Simulation summary

compound; space group; functional; remark; result; measured
Fe2IrTcO8; #3; r2SCAN meta-GGA; -; E_f -1.38 eV per atom; -
europium vanadate; #141; r2SCAN meta-GGA; the magnetic order is undecided; magnetic moment 1.00 Bohr magnetons per atom; -
LiGaSi2O6; #9; r2SCAN meta-GGA; -; V/N 16.9 Å³/atom; LiGaSi2O6 (P21/c): volume 10.08 Å³/atom (250 K, diffraction)
CeNi2GeP; #107; the Hubbard-I limit (on PBEsol, with multiplets scaled to measurement); -; "Hubbard-I f-ion valence 3; Hubbard-I charge-transfer energy ΔCT (filled bands → f shell) 4.3 eV"; -
LiAlSiS4; I-4; HSE06 hybrid DFT; -; V/N 21.4 Å³/atom; -
aluminium phosphate; #5; DFT (PBEsol); -; magnetic moment 0.00 Bohr magnetons per atom; -
(C3H4N2)(C2N2S4); #1; r2SCAN+D3; -; E_f 0.17 eV per atom; -
La3CNCl2; P2/m; a learned potential, on a structure that the potential relaxed and DFT didn't; -; "equilibrium volume V0 from ML force field relaxation only (no DFT relaxation) 23.46 Å³/atom; MLIP formation energy (MLIP-relaxed structure, no DFT relaxation) -1.557 eV per atom; MLIP energy above competing phases (MLIP-relaxed structure, no DFT relaxation) 142 meV/atom"; -
chalcopyrite copper gallium disulfide; #122; r2SCAN meta-GGA; -; "energy release (−ΔE) on reactive uptake of O2 3.98 eV per molecule; first-step gravimetric O2 capacity 6.1 %"; -
NiRh2Se4; C2/m; r2SCAN meta-GGA; -; "crystal density 7.48 g cm⁻³; formation energy ΔEcp relative to the most competing phases 49 meV/atom; atomisation energy per atom 4.10 eV per atom; electronic density of states at the Fermi level N(EF) 0.31 per eV per atom"; -
Zr3N3SeCl; #166; r2SCAN+rVV10; -; "crystal density 5.58 g cm⁻³; formation energy ΔEcp relative to the most competing phases 1 meV/atom; atomisation energy per atom 6.58 eV per atom"; -
YMnO3; P63cm; r2SCAN meta-GGA; the magnetic order is undecided; "highest magnetic moment on any atom 3.17 μ_B; magnetisation μ0M 0.25 T; energy of the lowest non-ferromagnetic order relative to the ferromagnetic state -39.4 meV per magnetic atom"; "ordered moment 2.9 μB (hexagonal, for Mn, 30 K, neutron powder diffraction); YMnO3 (hexagonal, P63cm): saturation moment per atom 0.04 μB (in a saturating field, average per Mn over oxygen-deficient strained film on Al2O3 with coexisting ferromagnetic and antiferromagnetic regions, SQUID magnetometry)"